First-principles data

Os₂KO₆ (space group Fd-3m, no. 227) / DFT-r2SCAN / volume per atom 14 Å³ per atom; vs observed: volume = 14.25 Å³/atom (diffraction)